crystal & symmetry & system & functional & result & lab value \\
\hline
C6H6N2OS2 & P21 & at 1 GPa & HSE06+D3(BJ) & calculated smallest direct gap 2.687 eV & - \\
α-Mn2O3 & No. 206 & - & PBEsol & largest spin moment on one atom 3.448 μB & Mn2O3 (Pbca): ordered moment = 3.1 μB (for Mn, 2 K, neutron powder diffraction) \\
Si5C & No. 69 & - & PET-OMAD-S (machine-learned potential) & energy of formation 0.4 eV per atom & - \\
Ir4CuZnGa2 & No. 123 & - & PET-MAD-S 1.6 (machine-learned potential) & shear modulus (Hill average) 95.06 GPa; Young's modulus (Hill average) 250.7 GPa; elastic constant C11 362.8 GPa; elastic constant C12 151.6 GPa; elastic constant C13 176.0 GPa; elastic constant C33 342.0 GPa & - \\
ordered Ba0.25Sr0.75O & No. 221 & - & HSE06 & lattice constant a 5.264 Å; density 5.286 g/cm³; mean distance to the nearest neighbour 2.632 Å & - \\
Mn3Fe2Ni & No. 156 & - & PET-OMat-S (machine-learned potential) & shear modulus (Hill average) 82.35 GPa; Young's modulus (Hill average) 191.7 GPa; elastic constant C11 244.2 GPa; elastic constant C12 52.52 GPa; elastic constant C13 -4.43 GPa; elastic constant C33 279.8 GPa & - \\
WCo2Zn & P4/mmm & -1.6% biaxial strain in the (001) plane & r²SCAN & density of states within about 0.2 eV of the Fermi level 0.624 states/eV per atom; mean Fermi velocity 4.522 10⁵ m/s; energy relative to the unstrained cell 5.659 meV/atom; mean in-plane stress, positive in tension -4.889 GPa & - \\
In2Ga3As3Sb2 & R3m & +1.5% uniaxial strain along [0001] & PET-OMat-S+D3(BJ) (machine-learned potential) & energy relative to the unstrained cell 1.760 meV/atom; uniaxial stress, positive in tension 1.344 GPa & - \\